PBEsol gives WC-type NbN a V/N of 10.6 Å3/atom. Experimentally, it has a volume of 10.44 Å³/atom (diffraction).
PBEsol gives ErNbO₂ [#166] a V/N of 11.8 Å3/atom.
PBE+D3 gives InAs [#63] a V/N of 24.1 Å3/atom. Experiment gives InAs (F-43m) a volume of 27.79 Å³/atom (diffraction).
PBEsol gives cubic SrRuO3 [Pm-3m] a V/N of 12.0 Å3/atom. In the lab, SrRuO3 (Pnma) shows a volume of 12.08 Å³/atom (diffraction).
SevenNet-0 (machine-learned potential) gives Ni₄AlAs₃ [#164] (P3̄m1 ordered phase, 12% dissimilar pairs) a V/N of 14.3 Å3/atom.
PBE predicts that KO₄Cl [#88] has a V/N of 16.1 Å3/atom. As measured, KO4Cl (Pnma) has a volume of 14.80 Å³/atom (120 K, diffraction).
LDA predicts that ordered W₀.₅Mo₀.₅STe [#187] has a V/N of 20.4 Å3/atom.
PET-MAD-S 1.6 (machine-learned potential) gives Sr₂Ta₂Ir₄Ga [#12] a V/N of 22.0 Å3/atom.
PET-MAD-S 1.6 (machine-learned potential) predicts that 10H-ZnS [P63mc] (at 1.5 GPa) has a V/N of 19.2 Å3/atom. As measured, ZnS (10-layer polytype, P63mc) at ambient pressure has a volume of 19.76 Å³/atom (diffraction).
MACE-MPA-0 (machine-learned potential) gives Cd3Hf2SnO9 [P3m1] a V/N of 13.8 Å3/atom.
MACE-MPA-0 (machine-learned potential) predicts that TiVO₄ [#7] (+1% uniaxial strain parallel to [001]) has a V/N of 10.6 Å3/atom.
PBE predicts that SnBi2Te4 [I-4m2] (at 1 GPa) has a V/N of 35.0 Å3/atom.
PET-OMAD-S+D3(BJ) (machine-learned potential) predicts that Ga₂NAs [#115] has a V/N of 16.0 Å3/atom.
PET-MAD-S 1.6 (machine-learned potential) gives Ru7Rh3 [P3m1] (+2% biaxial strain in the (10-10) plane) a V/N of 13.9 Å3/atom.
PBE gives ordered SrHf₀.₅Ti₀.₅O₃ [#38] (+3% (100) biaxial strain) a V/N of 14.1 Å3/atom.
PBEsol predicts that NdNiPdAl₃ [#194] has a V/N of 16.9 Å3/atom.